Calculated properties

Task: estimate the SCAN+rVV10 result for BaSrRu4Ge2AsP (space group Amm2).
Answer: heat of formation -0.74 eV atom⁻¹

Task: estimate the HSE06 result for MgGeN2 (space group R-3m).
Answer: calculated minimum vertical band gap 1.946 eV and harmonic mean of the directional hole effective masses 0.937 m0
In the lab, MgGeN2 (Pna21) shows a band gap of 4.28 eV (film, optical transmittance).

Task: estimate the PBEsol result for Li₂LaInO₄ (space group I-42m).
Answer: lowest Γ-point phonon frequency excluding acoustic modes (imaginary reported as negative) 152.0 cm-1, mean clamped-ion dielectric constant 4.421, directionally averaged long-wavelength refractive index 2.103 and birefringence (ne − no) 0.015

Q: What does r2SCAN+D3(BJ) give for Mg₂SnSiN₄ (space group I-42m) (-3% strain applied along the [100] axis)?
A: The atomic volume is 11.9 Å^3/atom.

Task: estimate the PET-OMat-S (machine-learned potential) result for Rb₄SnPbAs₄ (space group I222).
Answer: incompressibility 16 GPa

Q: What does PBEsol give for chalcopyrite zinc silicon diphosphide (space group I-42d)?
A: The atomic volume is 18.7 Å^3/atom.

Task: estimate the r2SCAN+rVV10 result for RhIn2 (space group I4/mcm).
Answer: atomic volume 19.7 Å^3/atom

Task: estimate the RPA@r2SCAN result for C₂V₃Mo (space group P-3m1).
Answer: heat of formation -0.41 eV atom⁻¹

Task: estimate the HSEsol result for SrLaCo (space group Cmcm).
Answer: calculated band gap 0.00 eV

Q: What does GFN1-xTB (tight binding) give for ordered Sn₀.₁Ge₀.₃Si₀.₆ (space group Imm2)?
A: The atomic volume is 23.5 Å^3/atom.

Q: What does LDA give for Ce2O2S (space group P-3m1)?
A: The mean density of states in a window of roughly ±0.2 eV centred on EF is 2.500 states/eV per atom, the spin polarization P close to the Fermi level is 72.53 % and the maximum site-projected spin moment is 0.775 μB.

Task: estimate the B1WC result for Na3TeF (space group Pm-3m) (at 6 GPa).
Answer: calculated band gap 3.97 eV